With GGA-PBEsol, we obtain for the (100) InRh$_{2}$Pu$_{2}$ surface in P4/mbm, No. 127 (3.7 Å film) a surface energy of 1.47 J/m2.

With GGA-PBEsol, we obtain for bismuth on the scandium site (Bi$_{\mathrm{Sc}}$) (next to 3 Se) in Co$_{2}$Sc$_{7}$Se$_{2}$ in Imm2, No. 44 (1 in 21) a density of states within about 0.4 eV of the Fermi level of 0.826 states/eV per atom.

Calculations on Al$_{7}$In$_{4}$GeAs$_{10}$Sb$_{2}$ in P3m1, No. 156 (middle pair) with r²SCAN yield a lattice constant a of 8.362 Å, a lattice constant c of 20.58 Å and a shortest distance between the two Ge atoms of 6.832 Å.

With r²SCAN, we obtain for indium on the lead site (In$_{\mathrm{Pb}}$) (site 2 of 2) in TiZrPb$_{2}$O$_{6}$ in R3m, No. 160 (1 in 8) a substitution energy of 1.14 eV.

With HISS, we obtain for the (11-20) AuSrAs surface in P6$_{3}$/mmc, No. 194 (4.5 Å film) an ionization potential of 4.19 eV.

Calculations on CdK$_{2}$O$_{2}$ in Pbcn, No. 60 with PET-OMat-S (machine-learned potential) yield a volume of 20.1 Å³/atom. In experiments on CdK2O2 (Pbcn), the volume is 19.20 Å³/atom (diffraction).

Calculations on CaBa$_{2}$B$_{2}$Se$_{5}$S in P1, No. 1 with GGA-PBEsol yield a hole mass (harmonic mean over directions) of 0.591 m_e and an energy of mixing from Ba2CaB2S6 and Ba2CaB2Se6 in the C2/m structure of 1.324 meV/atom.

Calculations on Al$_{3}$InB$_{2}$P$_{6}$ in P3m1, No. 156 with r²SCAN yield a lattice constant a of 3.680 Å and a lattice constant c of 18.69 Å.

With HISS, we obtain for sulfur on the oxygen site (S$_{\mathrm{O}}$) (next to 2 Cd and 2 Zn) in ordered Cd$_{0.2}$Zn$_{0.8}$O in Imm2, No. 44 (1 in 15) a theoretical widest gap near the Fermi level of 2.652 eV and a theoretical gap between filled and empty levels of 2.652 eV.

With GGA-PBEsol, we obtain for hafnium on the lanthanum site (Hf$_{\mathrm{La}}$) in Ni$_{4}$LaSi in Cmmm, No. 65 (1 in 6) a substitution energy of -0.13 eV.

With LAK, we obtain for strontium on the lanthanum site (Sr$_{\mathrm{La}}$) in Ti$_{2}$LaO$_{6}$ in I-42m, No. 121 (1 in 4) a density of states within about 0.4 eV of the Fermi level of 0.475 states/eV per atom.

Calculations on ZnAu$_{4}$Ba$_{2}$Ge$_{3}$ in P-4m2, No. 115 with r²SCAN+SOC yield a density of states within about 0.4 eV of the Fermi level of 0.410 states/eV per atom.

With LDA, we obtain for chlorine on the selenium site (Cl$_{\mathrm{Se}}$) (site 3 of 7) in Ga$_{6}$In$_{2}$Se$_{7}$S in P3m1, No. 156 (1 in 21) (remark: doubtful) a net spin moment of the cell of 0.005 μB and a largest spin moment on one atom of 0.000 μB.

With rMS-RPBEl, we obtain for the (10-10) Ga$_{2}$Mn$_{2}$Si surface in P-3m1, No. 164 (10.4 Å film) a theoretical band gap of 0.00 eV.

Calculations on Cu4S2SeTe in P1, #1 with GGA-PBEsol yield a volume of 18.5 Å³/atom.

With GGA-PBEsol, we obtain for Al$_{2}$In$_{2}$CaSrTeSe$_{7}$ in P1, No. 1 an electron effective mass of 0.23 m_e.

With HSE, we obtain for Bi substituting for Sb in Sc3Hf2Sb3 in P63/mcm (1 in 12) a density of states within about 0.4 eV of the Fermi level of 0.429 states/eV per atom.

With GGA-PBEsol, we obtain for a neutral vacant nickel site (Va$_{\mathrm{Ni}}$) in Al$_{4}$Cu$_{2}$NiIr in Cmm2, No. 35 (32-atom cell) a density of states within about 0.4 eV of the Fermi level of 0.294 states/eV per atom.

Calculations on TaNi5 in C2/m with GGA-PBEsol yield a density of states within about 0.2 eV of the Fermi level of 0.802 states/eV per atom, a shear modulus (Hill average) of 96.09 GPa, a Young's modulus (Hill average) of 254.2 GPa, a Poisson's ratio (Hill average) of 0.323, a longitudinal speed of sound in a polycrystal of 5.645 km/s and a transverse speed of sound in a polycrystal of 2.888 km/s.

With rVV10, we obtain for a two-dimensional (2D) nanosheet of BiPd$_{5}$Se$_{2}$ in I4/mmm, No. 139 (2 layers) a cleavage energy of 0.62 J/m2.

With vdW-DF3-opt2, we obtain for W2N3 in P63/mmc a volume of 11.2 Å³/atom.

Calculations on zinc on the platinum site (Zn$_{\mathrm{Pt}}$) in Al$_{3}$NiPtRu in P4mm, No. 99 (1 in 4) with HSE yield a density of states within about 0.4 eV of the Fermi level of 0.233 states/eV per atom.

With GGA-PBEsol, we obtain for a neutral vacant phosphorus site (Va$_{\mathrm{P}}$) in Al$_{5}$Ba$_{5}$P in P-6m2, No. 187 (44-atom cell, from the pure elements) a formation energy of 2.42 eV.

Calculations on a two-dimensional (2D) nanosheet of Sn$_{2}$Te$_{3}$ in Pnma, No. 62 (1 layer) with rev-vdW-DF2 yield a formation energy of -0.05 eV/atom.